Formula, Space group, Theory, Formation energy [eV atom⁻¹], lab value
ZrSiO4, I41/amd, r2SCAN+rVV10, -3.48, formation enthalpy -1990 kJ/mol (tetragonal)
ScMo2O6, P21/c, r2SCAN, -2.58, -
NaInSn2, P212121, r2SCAN+rVV10, -0.21, -
cesium heptafluorotungstate(VI), Pa-3, r2SCAN+U, -2.96, -
Li3LaBi2, P-3m1, r2SCAN, -0.89, -
SrUO4, Pbcm, r2SCAN, -3.43, "formation enthalpy -1990.8 kJ/mol (β, 298 K)"
Ca2AlO3Cl, P4/nmm, HSE06, -3.00, -
VCoOs, P63/mmc, r2SCAN, -0.17, -
Ti5Te8, C2/m, r2SCAN, -0.86, -
TlPaO3, Pm-3m, r2SCAN, -2.95, -
β-Ge3N4, P63/m, r2SCAN, -0.14, Ge3N4 (phase not stated): formation enthalpy -15.7 kcal/mol (298 K)
dinickel silicide, P-62m, r2SCAN, -0.52, Ni2Si (Pnma): formation enthalpy -141 kJ/mol (thermochemical value of Oelsen and Samson-Himmelstjerna)
Ba2V5O9, P4/mmm, r2SCAN, -2.72, -
Ba7MgMn4Fe4O24, Cm, r2SCAN, -2.28, -
tritin tetraoxide, P42/mbc, r2SCAN, -1.57, -
Cs2CaF4, I4/mmm, r2SCAN, -3.49, -
alpha-tellurium(IV) oxide, -, r2SCAN+rVV10, -1.14, "formation enthalpy -77.1 kcal/mol, or -1.11 eV/atom (298 K)"
Nd2IrCu, P21/m, r2SCAN, -0.54, -
RuIn3, P42/mnm, r2SCAN+rVV10, -0.23, -
Cu2BeSnTe4, I-4, r2SCAN+rVV10, -0.23, -
BiScSe3, P21/m, HSE06, -1.15, -
Fe2Co5Si, Pbam, r2SCAN, -0.17, -
Na2AuSb, Cmcm, r2SCAN+rVV10, -0.51, -
Zr8C3O2, C2/m, r2SCAN, -1.36, -